Simulation summary

* YNiAs [P63mc], on the lattice of YPdAs: WC density of states within about 0.2 eV of the Fermi level 0.407 states/eV per atom
* BeCuAgSiS4 [#82]: DFT-PBEsol formation energy -0.56 eV/atom
* Hf3Si2 [P4/mbm], +1% biaxial strain in the (001) plane: HSE12s+SOC density of states within about 0.2 eV of the Fermi level 0.545 states/eV per atom
* Al2CS [I-42d]: DFT (LDA) volume 14.8 Å³/atom
* Ba2Li3Ge [#166]: DFT-PBEsol calculated band gap 0.00 eV
* YGaN2 [#122]: DFT-HSE06 calculated band gap 3.56 eV
* La3YO [#221], same cell size and shape as La3InO: DFT-PBEsol Drude plasma energy (mean over directions) 4.413 eV, resistivity times mean free path, ρλ (mean over directions) 12.24 10⁻¹⁶ Ω m²
* Ta2InC [R3m]: PET-OMAD-S (machine-learned potential) lowest optical phonon at the zone centre (negative if imaginary) 84.31 cm⁻¹
* Na3LiSr2O4 [Cm], +1% biaxial strain in the (100) plane: MACE-MPA-0+D3(BJ) (machine-learned potential) energy relative to the unstrained cell 1.107 meV/atom, mean in-plane stress, positive in tension 1.198 GPa
* barium triselenide [#127]: optB86b-vdW formation energy -1.09 eV/atom
* rhombohedral potassium niobate, +2% isotropic strain within the (11-20) plane: r²SCAN+D3(BJ) static dielectric constant 28.9 [lab value: unstrained KNbO3 (perovskite, Amm2): static permittivity 700 (298 K)]
* LiTlBr2 [#63]: r²SCAN+rVV10+SOC volume 28.9 Å³/atom
* PdPtS2 [#47]: DFT-r2SCAN lattice constant a 3.497 Å, lattice constant b 3.498 Å, lattice constant c 6.141 Å, density 8.084 g/cm³, mean distance to the nearest neighbour 2.322 Å
* AgCuAl2Te4 [#121]: GAM hole mass (harmonic mean over directions) 0.209 m_e, shear modulus (Hill average) 18.35 GPa, Young's modulus (Hill average) 47.21 GPa, elastic constant C11 53.40 GPa, elastic constant C12 30.63 GPa, elastic constant C13 27.80 GPa
* LaAuGa2 [#166], -3% isotropic strain within the (0001) plane: AM05 calculated band gap 0.00 eV
* HfWSi [Ima2]: DFT-r2SCAN electron-phonon coupling constant λ 0.306, electrons' mean free path at 300 K 5.475 nm
* MgY2Li [#99]: DFT-HSE06 density of states within about 0.2 eV of the Fermi level 1.087 states/eV per atom, mean Fermi velocity 2.642 10⁵ m/s
* copper germanium telluride [#8]: DFT-PBEsol density of states within about 0.4 eV of the Fermi level 0.235 states/eV per atom
* Sc4Se3SCl4 [Fmm2], -1% biaxial strain in the (001) plane: SevenNet-l3i5+D3(BJ) (machine-learned potential) volume 23.4 Å³/atom
* spinel hafnium(IV) nitride: DFT-HSE06 calculated band gap 1.93 eV [lab value: Hf3N4 (cubic Th3P4 type, I-43d): band gap 1.8 eV (nearly direct; spectroscopy combined with theory, soft X-ray spectroscopy)]
* MgInAlO4 [#160], -1% [0001] uniaxial strain: HSE06+BSE refractive index at 589 nm with excitons 1.894
* Rb3AgTe [#176]: DFT-r2SCAN (remark: doubtful) density of states within about 0.2 eV of the Fermi level 0.415 states/eV per atom
* Y2RuCo3 [R-3m]: DFT-r2SCAN magnetic moment 0.74 μB/atom
* InGaS2 [#31]: HSE06+BSE refractive index at 589 nm with excitons 3.305
* SrCu [Cmcm]: vdW-DF-cx volume 27.0 Å³/atom
* NbPt2 [#227]: DFT-r2SCAN lowest optical phonon at the zone centre (negative if imaginary) -68.51 cm⁻¹
* InBPSb [#160], uniaxially strained by -1.5% along [0001], zero transverse strain: DFT-HSE06 calculated smallest direct gap 1.247 eV
* Tl2SnMg2Te4 [#12]: DFT-HSE06 lowest optical phonon at the zone centre (negative if imaginary) 21.00 cm⁻¹
* RbOsF6 [#166]: HSE12 (remark: without LO-TO splitting) highest zone-center phonon 705 cm-1
* CoNiCuSn2 [P3m1]: HSE12s+SOC (remark: doubtful: the cell isn't fully relaxed) density of states within about 0.2 eV of the Fermi level 0.299 states/eV per atom
* lead scandium niobate [#148]: vdW-DF3-opt2 calculated band gap 2.46 eV [lab value: Pb2ScNbO6 (alloy, Pm-3m): band gap 3.2 eV (optical absorption edge)]
* Cs2ScLuS4 [#164]: PET-MAD-S 1.6+D3(BJ) (machine-learned potential) (remark: without LO-TO splitting) highest zone-center phonon 344 cm-1